rhombohedral As1 In1 Te3 (R3m) was studied in r²SCAN+rVV10, where its volume equals 29.7 Å³ per atom.

Gd3Sc2Ga3O12 (Ia-3d) was studied in r2SCAN, where its volume equals 12.4 Å³ per atom.

Within r²SCAN+rVV10, monoclinic C8 F4 N2 (C2) is found to have a volume of 14.0 Å³ per atom. When C8 F4 N2 (P212121) is measured, the volume is 13.27 Å³/atom (100 K, diffraction).

Within r2SCAN, cubic Ga3 Ru4 Sc1 (Im$\bar{3}$m) is found to have a volume of 14.1 Å³ per atom.

orthorhombic Ca7 In3 N2 (Cmmm) was studied in r2SCAN, where its volume equals 24.6 Å³ per atom.

Within r2SCAN, Ti2Ni (Fd-3m) is found to have a volume of 14.8 Å³ per atom. Measurements on it find a volume of 14.94 Å³/atom (diffraction).

Within r2SCAN, tetragonal Ag1 Sn2 Th1 (I4/mmm) is found to have a volume of 25.5 Å³ per atom.

Within r2SCAN, K6PbSe4 (P63mc) is found to have a volume of 36.2 Å³ per atom.

otavite (cadmium(II) carbonate) (R$\bar{3}$c) was studied in r2SCAN, where its volume equals 11.5 Å³ per atom. In experiments on it, the volume is 11.39 Å³/atom (diffraction).

Within r²SCAN+rVV10, monoclinic K2 S7 Sb4 (C2/c) is found to have a volume of 26.9 Å³ per atom. As measured, it has a volume of 27.20 Å³/atom (diffraction).

Within HSE06, cubic Mg1 Mo2 O4 (Fd$\bar{3}$m) is found to have a volume of 11.6 Å³ per atom.

monoclinic Sb1 Te5 (P2/m) was studied in optB86b-vdW, where its volume equals 31.8 Å³ per atom.

Within HSE06+D3, rhombohedral In1 K1 O2 (R$\bar{3}$m) is found to have a volume of 14.0 Å³ per atom.

hexagonal Co1 Hf6 Sb2 (P$\bar{6}$2m) was studied in r2SCAN, where its volume equals 20.3 Å³ per atom.

monoclinic Au1 Ca1 Sr3 (Cm) was studied in r2SCAN, where its volume equals 42.7 Å³ per atom.

rhombohedral ordered MgSe$_{0.2}$S$_{0.8}$ (R$\bar{3}$m) was studied in r2SCAN, where its volume equals 18.2 Å³ per atom.

Within HSEsol, Ca2PdH4 (I4/mmm) is found to have a volume of 12.1 Å³ per atom.

tetragonal Ag1 Be2 Ga1 S4 (I$\bar{4}$2m) was studied in r2SCAN, where its volume equals 17.7 Å³ per atom.

monoclinic Fe1 O6 Sb1 Y1 (C2) was studied in r2SCAN, where its volume equals 12.3 Å³ per atom.

DyFe4Be (P6/mmm) was studied in r2SCAN, where its volume equals 13.9 Å³ per atom.

Within r²SCAN+rVV10, orthorhombic Be2 S3 Zn1 (Fdd2) is found to have a volume of 15.9 Å³ per atom.

hexagonal Ga1 Mg1 Nd1 (P$\bar{6}$2m) was studied in r2SCAN, where its volume equals 24.2 Å³ per atom. Measurements on it find a volume of 24.05 Å³/atom (diffraction).

Within r2SCAN, orthorhombic Ca2 Cu2 Si3 (Cmcm) is found to have a volume of 17.9 Å³ per atom.

Within r²SCANh, Sc2MoO6 (P321) is found to have a volume of 11.5 Å³ per atom.